First-principles data

Task: estimate the DFT-r2SCAN result for rhombohedral NbWB4 (R3m) (1 + 1 superlattice).
Answer: E_form -0.52 eV/atom

Q: What does DFT-PBEsol give for Hf2Ta2InGa (P2/c) (2 + 2 superlattice)?
A: The E_form is -0.11 eV/atom.

Q: What does DFT-r2SCAN give for monoclinic CsRbHfF4Br2 (P2/m) (2 + 2 superlattice)?
A: The E_form is -3.16 eV/atom.

Task: estimate the r2SCAN+SOC result for trigonal TiNbC (P-3m1) (4 + 4 superlattice) (remark: doubtful: it includes the strain energy of another functional's geometry).
Answer: E_form -0.68 eV/atom

Task: estimate the BEEF-vdW result for monoclinic Hf4V (C2/m) (remark: doubtful: it includes the strain energy of another functional's geometry).
Answer: E_form 0.13 eV/atom

Q: What does RPA@r2SCAN give for InS (Pnnm)?
A: The E_form is -0.74 eV/atom.
In the lab, InS (Pnnm) shows a formation enthalpy of -133.9 kJ/mol (298 K).

Task: estimate the SevenNet-0 (machine-learned potential) result for trigonal Pb2SeS (P-3m1) (3 + 3 superlattice).
Answer: E_form -0.56 eV/atom

Q: What does DFT-r2SCAN give for rhombohedral Hf2Au2InGa (R3m) (1 + 1 superlattice)?
A: The E_form is -0.54 eV/atom.

Task: estimate the PET-OMAD-S (machine-learned potential) result for orthorhombic Ca2Ir2In (Immm).
Answer: E_form -0.42 eV/atom

Task: estimate the optB88-vdW result for monoclinic Zn2GaAl (C2/m) (remark: doubtful: it includes the strain energy of another functional's geometry).
Answer: E_form 0.06 eV/atom

Task: estimate the TPSS result for orthorhombic AgGaSeS (Pmm2) (1 + 1 superlattice).
Answer: E_form -0.41 eV/atom

Task: estimate the DFT-r2SCAN result for tetragonal TiSiO4 (I41md).
Answer: E_form -3.05 eV/atom

Task: estimate the BEEF-vdW result for CuAu-ordered CuInS2 (P-4m2).
Answer: E_form -0.54 eV/atom
In experiments on CuInS2 (I-42d), the formation enthalpy is -221.7 kJ/mol.

Task: estimate the DFT-r2SCAN result for NiCuSn4 (P4/mmm).
Answer: E_form -0.02 eV/atom

Task: estimate the DFT-PBEsol result for monoclinic Mg2TiGeO6 (C2/m) (1 + 1 superlattice).
Answer: E_form -2.53 eV/atom

Task: estimate the DFT-PBEsol result for tetragonal Nb4FeCu (P4/nbm) (1 + 1 superlattice).
Answer: E_form -0.02 eV/atom

Q: What does MACE-MPA-0 (machine-learned potential) give for Co3Ni3Cu2 (Pmm2) (1 + 1 superlattice)?
A: The E_form is 0.07 eV/atom.

Task: estimate the DFT-r2SCAN result for tetragonal TaSbRh6 (P4/mmm) (1 + 1 superlattice).
Answer: E_form -0.47 eV/atom

Task: estimate the DFT-PBEsol result for orthorhombic AgAlSe2 (Pmn21).
Answer: E_form -0.48 eV/atom

Task: estimate the DFT-PBEsol result for tetragonal SnGeSe4 (I-4) (1 + 1 superlattice).
Answer: E_form -0.24 eV/atom

Task: estimate the DFT-PBEsol result for monoclinic Ba2MgCu3Sb2P2 (Pm) (2 + 2 superlattice).
Answer: E_form -0.59 eV/atom

Task: estimate the SG4 result for MnP-type RhSi.
Answer: E_form -0.93 eV/atom
As measured, RhSi (P213) has a formation enthalpy of -122.17 kJ/mol.

Task: estimate the DFT (LDA) result for monoclinic CaPbCu4O6 (P21/m) (2 + 2 superlattice) (remark: doubtful: it includes the strain energy of another functional's geometry).
Answer: E_form -1.18 eV/atom

Task: estimate the PET-OMat-S (machine-learned potential) result for tetragonal WPt4 (I4/m).
Answer: E_form -0.30 eV/atom